Computed values

Task: estimate the mBEEF result for monoclinic IrSbTe (space group P21/c, #14).
Answer: atomic volume 22.4 A^3/atom

When CaTiO3 (I4/mcm) is measured, the volume is 11.76 Å³/atom (298 K, diffraction).
Q: What does hybrid DFT (HSE06) give for tetragonal CaTiO3 (space group I4/mcm)?
A: The atomic volume is 11.1 A^3/atom.

Task: estimate the DFT (PBEsol) result for tetragonal KRbLiHgF6 (space group I-4m2, #119).
Answer: atomic volume 14.8 A^3/atom

Task: estimate the DFT (r2SCAN) result for tetragonal Ca-Sc-Al compound CaScAl6 (space group P4/mmm, #123) ((001) in-plane biaxial strain of -1.5%).
Answer: atomic volume 17.8 A^3/atom

Q: What does DFT (PBEsol) give for tetragonal Ag2MnSiSe4 (space group I-4, #82)?
A: The atomic volume is 23.8 A^3/atom.

Task: estimate the WC result for MgCd2Te3 (space group P3m1).
Answer: atomic volume 33.7 A^3/atom

Task: estimate the hybrid DFT (HSE06) result for rhombohedral scandium indium gallium nitride ScIn2Ga2N5 (space group R3m, #160).
Answer: atomic volume 13.6 A^3/atom

Q: What does r2SCAN+D4 give for monoclinic magnesium mercury sulfide MgHg2S3 (space group Cm, #8) (ordered, space group Cm)?
A: The atomic volume is 24.6 A^3/atom.

Task: estimate the DFT (PBEsol) result for CrPt12Sn3 (space group P4/mmm).
Answer: atomic volume 15.7 A^3/atom

Q: What does MACE-MPA-0 (machine-learned potential) give for HfZrNi8As4 (space group Cmmm) (-2% biaxial strain in the (100) plane)?
A: The atomic volume is 13.3 A^3/atom.

Task: estimate the DFT (PBEsol) result for Ta2VFe3 (space group R-3m).
Answer: atomic volume 12.9 A^3/atom

Task: estimate the DFT (r2SCAN) result for tetragonal ordered In2.5Ga0.5Te4 (space group I-4, #82) (+3% [001] uniaxial strain).
Answer: atomic volume 33.6 A^3/atom

Q: What does OFR2 give for orthorhombic barium tungsten oxide (space group Cmcm, #63)?
A: The atomic volume is 14.0 A^3/atom.

Q: What does DFT (PBEsol) give for rhombohedral Cd7BeS7Se (space group R3m, #160)?
A: The atomic volume is 23.8 A^3/atom.

Q: What does DFT (r2SCAN) give for Pb4SnSe2Te3 (space group R-3m) (+1.5% biaxial strain in the (0001) plane)?
A: The atomic volume is 32.6 A^3/atom.

Q: What does vdW-DF-cx give for tetragonal PbIn2Se2Te2 (space group I-4m2, #119)?
A: The atomic volume is 30.9 A^3/atom.

Q: What does r2SCAN+D3(BJ) give for ScAsSeTe2 (space group R-3m)?
A: The atomic volume is 26.8 A^3/atom.

Q: What does MACE-MPA-0 (machine-learned potential) give for cubic molybdenum manganese sulfide MoMn3S4 (space group P-43m, #215)?
A: The atomic volume is 20.3 A^3/atom.

Task: estimate the DFT (PBEsol) result for tetragonal NaClF (space group I4/mmm, #139).
Answer: atomic volume 17.0 A^3/atom

Q: What does DFT (PBEsol) give for tetragonal Cr-Fe-Zn compound CrFe5Zn2 (space group I4/mmm, #139) (remark: doubtful)?
A: The atomic volume is 11.1 A^3/atom.

Task: estimate the DFT (r2SCAN) result for Zn2InSb2 (space group I4/mmm) (-1.2% biaxial strain in the (110) plane).
Answer: atomic volume 25.2 A^3/atom

Task: estimate the DFT (PBEsol) result for monoclinic calcium tin bismuth antimonide Ca2Sn4BiSb3 (space group Pm, #6) (8 GPa).
Answer: atomic volume 24.0 A^3/atom

Task: estimate the optB88-vdW result for Ga6N4PAs (space group P3m1).
Answer: atomic volume 15.2 A^3/atom

Task: estimate the DFT (PBEsol) result for Rb2AuBi (space group Cmcm).
Answer: atomic volume 38.2 A^3/atom